- Mo2Al (space group I4/mmm): r2SCAN atomic volume 15.5 Å³ per atom
- SnGeF2I2 (space group R-3m): LDA atomic volume 23.5 Å³ per atom
- In3PAsSb (space group P3m1): PBE formation enthalpy -0.16 eV/atom
- Al2SeS (space group R3m), biaxially strained by +1.2% in the (0001) plane: r2SCAN+rVV10 atomic volume 23.7 Å³ per atom
- Mo6PtAl (space group Pm-3), +1.5% strain applied along the [110] axis: PET-OMat-S (machine-learned potential) total energy per atom referenced to zero strain 2.212 meV per atom, applied uniaxial stress (σ > 0 for tension) 3.088 GPa
- WMoSeS2Te, two-dimensional (2D) nanosheet: HSE06@PBE computed minimum vertical band gap 2.220 eV
- L12 Pt3Pb (space group Pm-3m): PET-OMAD-S (machine-learned potential) bulk modulus B0 186 GPa
- distrontium rhodate (space group I4/mmm), at 6 GPa: PET-OMat-S (machine-learned potential) atomic volume 13.4 Å³ per atom
- W3MoSi8 (space group P2/m), +1.6% strain applied along the [001] axis: PBE density of states within about 0.4 eV of the Fermi energy 0.131 states/eV per atom
- Ga3AlN4 (space group P-43m), +3% biaxial strain in (110), no Poisson relaxation: HSE06@PBE computed bandgap energy 3.21 eV [experiment: Ga3AlN4 (alloy, P63mc): band gap 3.95 eV (film, 106 nm, 300 K, spectroscopic ellipsometry)]
- hexagonal La2O2S (space group P-3m1), -2.4% uniaxial strain along [0001]: HSE06@PBE computed minimum vertical band gap 5.002 eV
- Nb5C6 (space group P63/mcm): PET-OMat-S (machine-learned potential) VRH shear modulus G 124.0 GPa, polycrystalline Young's modulus (Hill) 316.3 GPa, c11 414.8 GPa, c12 121.2 GPa, c13 168.9 GPa, c33 369.2 GPa
- ScAlN2 (space group P4/mmm), -2% strain applied along the [100] axis: PET-OMat-S (machine-learned potential) atomic volume 10.1 Å³ per atom
- Cr2SbFeO6 (space group R3): r2SCAN magnetic moment 0.97 μ_B/atom
- ZrGeSi2O8 (space group Pm): rigid-ion Morse (force field) atomic volume 9.7 Å³ per atom
- WTiO4 (space group P-421m), biaxially strained by +3% in the (001) plane: PBE (remark: doubtful: the average over energy may be far from the value at the Fermi level itself, and can even change the other way) density of states within about 0.4 eV of the Fermi energy 0.438 states/eV per atom